Calculated properties

According to PET-OMAD-S (machine-learned potential), the (110) surface of zinc-blende InP (space group F-43m) (10.4 Å film) has a surface energy of 0.70 J/m^2. Experiment gives it a surface energy of 0.86 J/m² (single crystal, (110) face, indentation bend fracture).
According to DFT (r2SCAN), the (010) surface of Fe3CoNi2 (space group C2/m) (5.4 Å film) (remark: doubtful: it includes the strain energy of another functional's geometry) has a surface energy of 2.45 J/m^2.
According to PET-OMat-S (machine-learned potential), face-centered cubic Pt has a longitudinal wave velocity of the polycrystalline aggregate of 3.879 km s⁻¹, a speed of sound (shear waves, polycrystal) of 1.491 km s⁻¹ and a Debye temperature derived from elastic moduli of 201.3 K. Measurements on it find a longitudinal speed of sound of 4.08 km/s (polycrystal), a transverse speed of sound of 1700 m/s, or 1.7 km/s (298 K, approximate typical value) and a Debye temperature of 240 K (fcc).
According to DFT (LDA), the (110) surface of Co2GaAl (space group P4/mmm) (6.1 Å film) (remark: doubtful: it includes the strain energy of another functional's geometry) has a surface energy of 2.40 J/m^2.
According to DFT (r2SCAN), ordered CdSnAs1.5P0.5 (space group C2, #5) has an E_f of -0.19 eV atom⁻¹.
At the PET-OMat-S (machine-learned potential) level, He_i⁰ in HfZrCN (space group R3m, #160) (28-atom cell, from the pure elements) shows a ΔEf of 2.57 eV.
At the revPBE+D3(BJ) level, the (101) Bi2O2Se surface (space group I4/mmm, #139) (11.1 Å film) (remark: doubtful: it includes the strain energy of another functional's geometry) shows a surface energy of 1.07 J/m^2.
According to MACE-MPA-0 (machine-learned potential), ordered In0.25Ga0.75P0.5Sb0.5 (space group Cm, #8) has a volume per atom of 26.7 A^3/atom.
According to DFT (PBEsol), Fe2AlO4 spinel (space group Fd-3m) has an E_f of -1.83 eV atom⁻¹.
According to LAK, the (010) TlTaS3 surface (space group Pnma, #62) (3.5 Å film) has a calculated Eg of 1.68 eV. Measurements on bulk TlTaS3 (Pnma) find an optical gap of 0.78 eV (at an unstated temperature).
At the HSE06@PBE level, the (010) In2Hf2O7 surface (space group C2/m, #12) (9.0 Å film) shows a valence band maximum below the vacuum level of 8.32 eV.
At the DFT (r2SCAN) level, C40 CrSi2 (space group P6222, #180) shows an a-axis lattice constant of 4.366 Å and a unit-cell edge length c of 6.316 Å. When it is measured, a = 4.42, c = 6.35 Å (C40).
According to PBE+rVV10L, AuIn (space group P4/mmm, #123) (remark: doubtful: it includes the strain energy of another functional's geometry) has an E_f of -0.12 eV atom⁻¹. Experimentally, AuIn (phase not stated) has a formation enthalpy of -10.8 kcal/mol (298.15 K).
At the MACE-MPA-0 (machine-learned potential) level, MgHg3S4 (space group P3m1) shows a compression modulus of 49 GPa.
At the DFT (PBEsol) level, ε-Bi2O3 (space group Pccn) shows an a-axis lattice constant of 4.921 Å, a cell parameter along the b axis of 12.65 Å, a unit-cell edge length c of 5.615 Å, a ρ of 8.856 g/cc, a nearest-neighbor distance averaged over all atoms of 2.138 Å and a minimum nearest-neighbour distance of 2.119 Å. Measurements on it find a = 4.955, b = 12.73, c = 5.585 Å (293 K, diffraction, on the paper's own axes). Measurements on Bi2O3 (phase not stated) find a density of 9.044 g/cm³ (from fused basic nitrate).
At the SCAN level, v_Ru⁰ in Ba3ZrRu2O9 (space group P63/mmc, #194) (30-atom cell) shows a DOS within ~0.4 eV of EF of 0.528 states/eV per atom.
According to DFT (PBE), CoMoS2Se2 (space group Cm, #8) has a DOS within ~0.2 eV of EF of 0.684 states/eV per atom.
At the DFT (PBEsol) level, GaBiO3 (space group R3c, #161) (remark: doubtful: it includes the strain energy of another functional's geometry) shows an E_f of -1.55 eV atom⁻¹.
At the DFT (r2SCAN) level, the (010) BaNCSCl surface (space group P21/m, #11) (9.3 Å film) shows a nearest-neighbor distance averaged over all atoms of 1.960 Å, a film thickness (nucleus to nucleus) of 7.671 Å and a minimum nearest-neighbour distance of 1.177 Å.
At the DFT (r2SCAN) level, the (110) surface of B2 HfCo (space group Pm-3m) (13.2 Å film) (remark: not the ground state; doubtful: it includes the strain energy of another functional's geometry) shows a surface energy of 2.22 J/m^2.
According to DFT (PBEsol), Ge5SnSiC5 (space group Pm, #6) has a DOS within ~0.4 eV of EF of 0.142 states/eV per atom.
According to LAK, the (010) surface of Ta2O5 (space group Cmmm) (6.6 Å film) has a valence band maximum below the vacuum level of 5.91 eV.
According to DFT (PBE), v_Na⁰ in Na2PtO2 (space group Immm, #71) (under -1.2% of biaxial strain in the (001) plane, 35-atom cell) has a total spin magnetic moment of the cell of 0.999 μB and a largest atomic spin magnetic moment of 0.091 μB.
At the PBE+D3(BJ) level, the (010) InAl2Sb3 surface (space group Imm2, #44) (13.5 Å film) shows a valence band maximum below the vacuum level of 4.66 eV.
According to LDA+U, Ni_Co in rutile CoF2 (1 in 8) has a total spin magnetic moment of the cell of 0.997 μB and a largest atomic spin magnetic moment of 2.764 μB.
According to DFT (PBE), the (11-20) ordered AlP0.5Sb0.5 surface (space group R3m, #160) (6.2 Å film) has a work function φ of 4.95 eV.
According to DFT (PBEsol), the (100) ordered MnSi0.5Ge0.5 surface (space group P21, #4) (13.7 Å film) has a work function φ of 4.36 eV.
At the PBE+D3(BJ) level, TiSnS2Se2 (space group Pm) shows a mean interlayer d-spacing of 5.875 Å.
At the DFT (PBEsol) level, the (010) surface of IrNiGeSi (space group Pmc21) (17.8 Å film) shows a nearest-neighbor distance averaged over all atoms of 2.344 Å, a film thickness (nucleus to nucleus) of 16.62 Å and a minimum nearest-neighbour distance of 2.282 Å.
At the DFT (r2SCAN) level, Mo2CoS4 (space group C2/m, #12) shows a DOS within ~0.2 eV of EF of 0.395 states/eV per atom.
At the r2SCAN0 level, K_Ba in ordered BaHf0.5Zr0.5O3 (space group P4/mmm, #123) (25% K) (remark: doubtful) shows a total spin magnetic moment of the cell of 0.249 μB and a largest atomic spin magnetic moment of 0.024 μB.
At the PET-MAD-S 1.6 (machine-learned potential) level, the (100) ordered AlP0.5As0.5 surface (space group P-4m2, #115) (6.0 Å film) shows a surface energy of 0.96 J/m^2.